Calculations on BaCdSiTe4 (space group I222, no. 23) with DFT-HSE06 yield a calculated VBM–CBM gap of 1.35 eV.
With DFT-HSE06, we obtain for ScGaO3 (space group P63cm) a calculated VBM–CBM gap of 4.99 eV.
With DFT-HSE06, we obtain for GaCrO3 (space group R3c, no. 161) a calculated VBM–CBM gap of 4.44 eV.
Calculations on Sc2Te2Se (space group P63/mmc, no. 194) with DFT-r2SCAN yield a calculated VBM–CBM gap of 0.65 eV.
Calculations on Lu3InCr6O24 (space group C2) with DFT-r2SCAN yield a calculated VBM–CBM gap of 2.26 eV.
With r²SCAN+rVV10, we obtain for KCu2SiSe4 (space group I-42m, no. 121) a calculated VBM–CBM gap of 0.00 eV.
With r²SCAN+rVV10, we obtain for LiMg2GaTe4 (space group I-42m, no. 121) a calculated VBM–CBM gap of 2.18 eV.
With DFT-HSE06, we obtain for LiBa3Cu2Se2SF3 (space group Pmmn) a calculated VBM–CBM gap of 3.00 eV.
With DFT-HSE06, we obtain for Na17CaMg18RhBi17 (space group P4mm, no. 99) a calculated VBM–CBM gap of 0.00 eV.
With r²SCAN+U, we obtain for CuNbO3 (space group R3c) a calculated VBM–CBM gap of 1.51 eV. Measurements on CuNbO3 (C2/m) find a band gap of 2.0 eV.
With GW (G0W0 from r²SCAN), we obtain for spinel Y2CdSe4 (start: r²SCAN) a calculated VBM–CBM gap of 2.02 eV.
Calculations on Sr3Nb6F20 (space group P-3m1, no. 164) with DFT-r2SCAN yield a calculated VBM–CBM gap of 1.49 eV.
With HSE06 with spin-orbit coupling, we obtain for AgAu2TaTe4 (space group Pma2) a calculated VBM–CBM gap of 1.58 eV.
Calculations on La23EuCu23ZnBi32 (space group P1) with DFT-HSE06 yield a calculated VBM–CBM gap of 0.57 eV.
Calculations on La4Pt6O19 (space group Pn-3, no. 201) with DFT-r2SCAN yield a calculated VBM–CBM gap of 0.00 eV.
With DFT-r2SCAN, we obtain for HgScHf2N2 (space group P-3m1, no. 164) a calculated VBM–CBM gap of 0.00 eV.